DFT results

When a (11-20)-oriented surface of ordered Ga<sub>0.25</sub>Al<sub>0.75</sub>Sb in R3m (film thickness 10.9 Å) is calculated with r2SCAN+D3(BJ) (remark: doubtful: it includes the strain energy of another functional's geometry), the surface formation energy is 0.76 J/m².
When the point defect V<sub>Ge</sub>[0] (next to 3 Te and 1 Ti) in Ge2 Hf1 Te8 Ti1 in Cm (36-atom supercell) is calculated with rVV10, the mean radial displacement of the defect's first coordination shell (positive outward) is -0.072 angstrom and the max. displacement of host atoms is 0.240 angstrom.
We ran rev-vdW-DF2 on the point defect As<sub>Al</sub>[0] in Al1 As2 B1 in P-4m2 (32-site supercell, all Δμ = 0 relative to the elemental phases) (remark: doubtful: it includes the strain energy of another functional's geometry) and found that its E<sub>form</sub> is 2.38 eV.
When a (001)-oriented surface of pseudobrookite-type magnesium dititanate (film thickness 10.1 Å) is calculated with GGA-PBE, the surface formation energy is 1.06 J/m².
We ran GGA-PBEsol on B1 rubidium fluoride and found that its lattice parameter a is 5.610 angstrom, its calculated density is 3.931 g/cm^3, its average nearest-neighbor distance ⟨d<sub>NN</sub>⟩ is 2.805 angstrom and its mean interatomic distance between rubidium and its 6 nearest neighbouring atoms is 2.805 angstrom. Measurements on it find a = 5.652 Å (fcc, 298 K) and a density of 3.8665 g/cm³ (NaCl structure).
When Pb1 Sn1 in R-3m is calculated with GGA-PBEsol, the lattice parameter a is 3.431 angstrom, the c-axis lattice parameter is 16.69 angstrom, the calculated density is 9.544 g/cm^3, the average nearest-neighbor distance ⟨d<sub>NN</sub>⟩ is 3.414 angstrom and the minimum interatomic distance is 3.414 angstrom.
We ran GGA-PBEsol on a (010)-oriented surface of ordered Cs<sub>0.5</sub>Rb<sub>0.5</sub> in P2<sub>1</sub>/m (film thickness 16.8 Å) (remark: doubtful: the k-mesh, or the interpolation on it, may be too coarse) and found that its DOS within ~0.2 eV of E<sub>F</sub> is 0.972 states/eV per atom.
When the point defect V<sub>Pt</sub>[0] in Pt2 Ru1 in Immm (platinum-rich, 27 atoms/cell) is calculated with PET-OMat-S (machine-learned potential), the E<sub>form</sub> is 1.52 eV.
We ran MACE-MPA-0 (machine-learned potential) on Ge2 Si2 Ta1 W1 in Cm and found that its polycrystalline transverse sound velocity is 3.537 km s⁻¹ and its θ<sub>D</sub> from elastic constants is 473.5 K.
When CoPtAl2 in Pmc21 is calculated with SevenNet-0 (machine-learned potential) (remark: doubtful: it relaxed to a cell whose proportions differ from the given one's by over 8%), the ΔE<sub>f</sub> is -0.72 eV atom⁻¹.
When a (10-10)-oriented surface of hcp lanthanum metal in P6<sub>3</sub>/mmc (film thickness 6.3 Å) is calculated with GGA-PBE, the DOS within ~0.2 eV of E<sub>F</sub> is 2.071 states/eV per atom.
When the (100) surface of TiMo in Cmmm (9.5 Å film) is calculated with optB86b-vdW, the DOS within ~0.2 eV of E<sub>F</sub> is 1.355 states/eV per atom.
We ran PET-MAD-S 1.6 (machine-learned potential) on a (100)-oriented surface of Cs2 F1 I1 in P4/mbm (film thickness 13.1 Å) and found that its surface formation energy is 0.16 J/m².
We ran GGA-PBE on a (010)-oriented surface of Al4 As1 Ga1 Sb4 in P1 (film thickness 8.7 Å) and found that its valence band maximum below the vacuum level is 4.88 eV.
We ran PET-MAD-S 1.6 (machine-learned potential) on a (100)-oriented surface of Cu1 Pt1 in C2/m (film thickness 10.6 Å) and found that its surface formation energy is 1.99 J/m².
When a (0001)-oriented surface of trinickel disulphide (Ni<sub>3</sub>S<sub>2</sub>) in R32 (film thickness 4.7 Å) is calculated with GGA-PBE, the WF is 5.05 eV.
When the point defect Bi<sub>Pt</sub> in Pt1 S4 Sn1 in P3m1 (1 out of 4) is calculated with GGA-PBE, the calculated widest band gap in the vicinity of the Fermi level is 0.297 eV and the calculated energy of the lowest unoccupied state relative to the highest occupied state is 0.000 eV.
We ran PET-OMAD-S (machine-learned potential) on indium mononitride (InN) in F-43m and found that its average volume per atom is 15.5 Å³/atom. Measurements on InN (P63mc) find a volume of 15.39 Å³/atom (diffraction).
We ran r²SCAN on fluorite-type AuIn<sub>2</sub> and found that its DOS within ~0.2 eV of E<sub>F</sub> is 0.328 states/eV per atom and its average Fermi velocity is 12.02 10⁵ m/s.
We ran GGA-PBE on ordered In<sub>0.25</sub>Ga<sub>0.75</sub>Sb in P-43m and found that its E<sub>mix</sub> (ref. InSb and GaSb, both F-43m) is 12.83 meV/atom.
We ran PBEsol+D3(BJ) on Zn2PBr in P3m1 and found that its ΔE<sub>f</sub> is -0.25 eV atom⁻¹.
When a (11-20)-oriented surface of Al2 As1 Ga1 P2 in P3m1 (film thickness 3.9 Å) is calculated with GGA-PBEsol, the calculated minimum direct energy gap is 2.052 eV.
When ordered W<sub>0.375</sub>Mo<sub>0.625</sub>N in P-6m2 is calculated with r²SCAN, the lattice parameter a is 2.847 angstrom and the c-axis lattice parameter is 22.99 angstrom.
We ran LDA on a two-dimensional crystal of Mo1 Se4 Ta1 in Cm (1 ML) and found that its WF is 5.71 eV.
We ran PBE0@PBE on a two-dimensional crystal of ordered WS<sub>1.5</sub>Se<sub>0.5</sub> in P2/m (2-layer-thick film) and found that its calculated minimum direct energy gap is 2.879 eV.
We ran PW91 on the point defect P<sub>Se</sub> (13-fold site) in La4 O4 Se3 in Amm2 (1 out of 9) (remark: doubtful) and found that its total spin moment m<sub>s</sub> of the cell is 0.333 μB and its maximum atom-resolved spin moment is 0.128 μB.
When the point defect Sb<sub>Sn</sub> in ordered Sn<sub>0.25</sub>Si<sub>0.75</sub> in P3m1 (1 out of 9) is calculated with GGA-PBEsol, the calculated energy of the lowest unoccupied state relative to the highest occupied state is 0.000 eV.
We ran r²SCAN on a (11-20)-cut slab of tantalum diboride (TaB<sub>2</sub>) (≈9-Å-thick layer) and found that its WF is 4.71 eV.
We ran r²SCAN on the point defect Si<sub>Ge</sub>[0] in ordered Ge<sub>1.5</sub>Si<sub>1.5</sub>N<sub>4</sub> in R-3m (28-site supercell, all Δμ = 0 relative to the elemental phases) and found that its E<sub>form</sub> is -2.60 eV.
We ran LDA on the point defect V<sub>S</sub>[0] in Mo1 S2 Te2 W1 in P-6m2 (24-site supercell, all Δμ = 0 relative to the elemental phases) (remark: doubtful: it includes the strain energy of another functional's geometry) and found that its E<sub>form</sub> is 3.74 eV.
When C3 Ge2 Si1 in Cm is calculated with HSE, the calculated E<sub>gap</sub> is 0.75 eV.
When As substituting for Ge in Pt2GeSi in Pmc21 (1 in 8) is calculated with PET-OMat-S (machine-learned potential), the ΔE<sub>sub</sub> is 0.55 eV.